Calculated properties

[vdW-DF-cx] double perovskite Ca₃WO₆: lattice constant a = 5.509 Å, unit cell dimension b = 5.805 Å, unit-cell parameter c = 9.664 Å, β angle = 124.45 deg; vs experiment: a = 5.546, b = 5.809 Å (powder X-ray diffraction, on the paper's own axes)
[revPBE] BaV₂O₆·H₂O (space group P2₁2₁2₁) (remark: it relaxed far from the starting structure): bulk elastic modulus = 16 GPa
[DFT (r2SCAN)] KIO₄ (space group I4₁/a), structure relaxed with r2SCAN+rVV10 (remark: of the electrons alone, at long wavelengths): refractive index n = 1.65, linear birefringence = 0.0346; vs experiment: refractive index = 1.6205 (tetragonal, at 589 nm)
[vdW-DF3-opt2] CeNi₂Al₃ (space group P6/mmm): magnetic moment = 0.00 Bohr magnetons per atom
[BLYP] Fe2As (space group P4/nmm): lattice constant a = 3.913 Å, unit-cell parameter c = 5.685 Å; vs experiment: a = 3.627, c = 5.973 Å (Cu2Sb type)
[hybrid DFT (HSE06)] α-SrTa₂O₆: lattice constant a = 11.050 Å, unit cell dimension b = 7.634 Å, unit-cell parameter c = 5.627 Å; vs experiment: a = 11.013, b = 7.632, c = 5.621 Å (diffraction, on the paper's own axes)
[DFT-PBE] perovskite KZnF3 (space group Pm-3m): lattice constant a = 4.127 Å; vs experiment: a = 4.055 Å
[vdW-DF2] NaNO2 (space group Imm2) (remark: without LO-TO splitting): top zone-centre optical mode = 1245 cm-1; vs experiment: highest zone-centre phonon = 1320 cm⁻¹ (ferroelectric, 298 K, A1 internal mode nu1, only TO modes listed)